Zr2Se3S3 (Pm) was studied in r2SCAN+D4, where its vacuum level difference across the freestanding monolayer equals 0.13 eV. Substitutional Mo in rhombohedral C60 polymer (carbon) was studied in r2SCAN+rVV10, against HSE06's band edges, where its donor ionization energy ΔED from the conduction band edge equals 0.89 eV and its ionisation energy of the defect's deepest level with respect to the closer band edge equals 0.42 eV. BiZrO4 (P-1) was studied in r²SCAN, where its total magnetic moment per atom equals 0.00 μB/atom. Within r2SCAN+rVV10, the (110) surface of Pb2WO5 (C2/m) is found to have a surface energy of 0.44 J m⁻². Within r2SCAN+D4, Cd2Si2As3P (C2) is found to have a cell volume per atom of 23.0 Å³/atom. Within r²SCAN, ordered Ba₀.₇₅Sr₀.₂₅O (Pm-3m, no. 221) is found to have a STH level depth of 1.08 eV and a self-trapping energy EST of a hole of 0.45 eV. AgZnInTe₃ (C222₁, no. 20) was studied in r²SCAN, where its bulk modulus B0 equals 44 GPa. Experimentally, GaN (P63mc) has a volume of 11.52 Å³/atom (diffraction). Within r²SCAN, alpha-gallium mononitride is found to have a cell volume per atom of 11.4 Å³/atom.